{"compound": "chalcopyrite zinc germanium arsenide", "space_group": "I-42d", "system": "B-for-Ge substitution, 1 of 8 replaced", "method": "HSE06", "calculated largest gap near EF [eV]": 1.230, "calculated occupied-unoccupied gap [eV]": 0.000, "experimental value": "undoped ZnGeAs2 (chalcopyrite, I-42d): band gap = 1.15 eV (300 K)"}
{"compound": "K2NaBi", "space_group": "P63/mmc", "system": "neutral K monovacancy, supercell size: 32 atoms", "method": "r²SCAN+rVV10", "remark": "doubtful: the moment doesn't fit the electron count, so bands are partly filled on this k-mesh", "calculated largest gap near EF [eV]": 0.383, "calculated occupied-unoccupied gap [eV]": 0.000}
{"compound": "La6IrO12", "space_group": "R-3", "system": "neutral O monovacancy (next to 4 La), supercell size: 38 atoms", "method": "HSE06", "remark": "doubtful", "calculated largest gap near EF [eV]": 1.744}
{"compound": "SrY2Te4", "space_group": "P2/m", "system": "neutral Y monovacancy (site 2 of 2), supercell size: 28 atoms", "method": "r2SCAN", "remark": "doubtful: the moment doesn't fit the electron count, so bands are partly filled on this k-mesh", "calculated largest gap near EF [eV]": 1.303, "calculated occupied-unoccupied gap [eV]": 0.000}
{"compound": "LuH2O2Cl", "space_group": "Pnma", "system": "Br-for-Cl substitution, 1 of 8 replaced", "method": "HSE06", "calculated largest gap near EF [eV]": 6.126, "calculated occupied-unoccupied gap [eV]": 6.126}
{"compound": "AgIn5Te8", "space_group": "P-42m", "system": "As substituting for Te (next to 3 In), 1 in 16", "method": "HSE06", "remark": "doubtful", "calculated largest gap near EF [eV]": 0.826, "experimental value": "undoped AgIn5Te8 (P-42m): band gap = 1.11 eV (optical)"}
{"compound": "SnGe2As4", "space_group": "P-42m", "system": "In-for-Ge substitution, 1 of 8 replaced", "method": "HSE06", "calculated largest gap near EF [eV]": 0.549, "calculated occupied-unoccupied gap [eV]": 0.000}
{"compound": "MgZnS2", "space_group": "P-4m2", "system": "Ga-for-Zn substitution, 1 of 8 replaced", "method": "DD-r²SCANH", "calculated largest gap near EF [eV]": 2.786, "calculated occupied-unoccupied gap [eV]": 1.135, "net spin magnetic moment per cell [μ_B]": 1, "maximum atom-resolved spin moment [μ_B]": 0.287}